TlScAlF7 (space group Pm); r²SCAN+rVV10; volume 13.7 Å³ per atom
RbAuSe (space group Cmcm); HSE06; theoretical smallest valence-to-conduction band separation at the same k-point 2.98 eV
CoO2 (space group P-4m2); r²SCAN+U+rVV10; ρ_calc 4.30 g/cm3; energy above the convex hull of competing phases 496 meV per atom; total density of states (TDOS) at EF 0.10 per eV per atom
VNi2Sb2 (space group I-42d); r²SCAN+rVV10; ρ_calc 7.33 g/cm3; cohesive energy Ec 4.24 eV atom⁻¹; total density of states (TDOS) at EF 0.633 per eV per atom
Ra6Sb2Se3 (space group C2/m); r²SCAN; formation energy per atom -1.66 eV atom⁻¹
Th3Ir2AuAl3 (space group P-62m), treated as non-magnetic; r²SCAN; volume 21.3 Å³ per atom
LaTe3 (space group Cmcm); r²SCAN+rVV10; energy release (−ΔE) on reactive uptake of O2 6.67 eV per molecule; first-step O2 uptake by mass 3.1 %
Na6(C2)(CN2)2 (space group C2/m); r²SCAN; volume 13.6 Å³ per atom
W7Os3B2C6 (space group P-6m2), treated as non-magnetic; r²SCAN; ρ_calc 16.48 g/cm3; cohesive energy Ec 7.84 eV atom⁻¹; total density of states (TDOS) at EF 0.225 per eV per atom
PrIrSi3 (space group I4mm); GGA-PBE; ρ_calc 7.67 g/cm3; total density of states (TDOS) at EF 0.31 per eV per atom
elpasolite Cs2KYF6; r²SCAN+rVV10; net spin moment 0.00 μB/atom
ordered In0.5Ga0.5Te (space group C2/m); HSE06 with spin-orbit coupling; theoretical band gap Eg 0.91 eV
ThCr2Si2-type KNi2Se2 (space group I4/mmm); GGA-PBE; volume 20.5 Å³ per atom [experiment: volume = 20.49 Å³/atom (diffraction)]
HfSe2S (space group Pnma); HSE06; theoretical smallest valence-to-conduction band separation at the same k-point 1.37 eV; theoretical Eg^SOC 1.07 eV
ScMgNiSb2 (space group R3m); r²SCAN; formation energy per atom -0.67 eV atom⁻¹
PdAuSb4 (space group P21/c); r²SCAN; ρ_calc 9.03 g/cm3; energy above the convex hull of competing phases 0 meV per atom; cohesive energy Ec 3.16 eV atom⁻¹; total density of states (TDOS) at EF 0.45 per eV per atom
WAs2Te2 (space group P3m1); r²SCAN+D4; ρ_calc 7.48 g/cm3; energy above the convex hull of competing phases 25 meV per atom
LaAuTe (space group Pnma); r²SCAN; ρ_calc 8.75 g/cm3; cohesive energy Ec 4.53 eV atom⁻¹
NaSrCu2F7 (space group C2/c); r²SCAN; maximum altermagnetic spin splitting 0.14 eV; avg. altermagnetic splitting ΔE_avg 0.031 eV; E(lowest non-altermagnetic order) − E(lowest altermagnetic order) 1.5 meV per magnetic atom
YPt2Sn (space group P63/mmc); r²SCAN; bulk elastic modulus 141 GPa
VCl4 (space group P2/m); r²SCAN+U+rVV10; ρ_calc 2.76 g/cm3; energy above the convex hull of competing phases -15 meV per atom
HgNiF5 (space group C2/m); r²SCAN+U; volume 12.3 Å³ per atom
T2-MgAl2C2 (space group P-3m1); r²SCAN+rVV10; volume 11.3 Å³ per atom [experiment: volume = 11.49 Å³/atom (298 K, diffraction)]
TaPO2N2 (space group Cc); r²SCAN+rVV10; net spin moment 0.00 μB/atom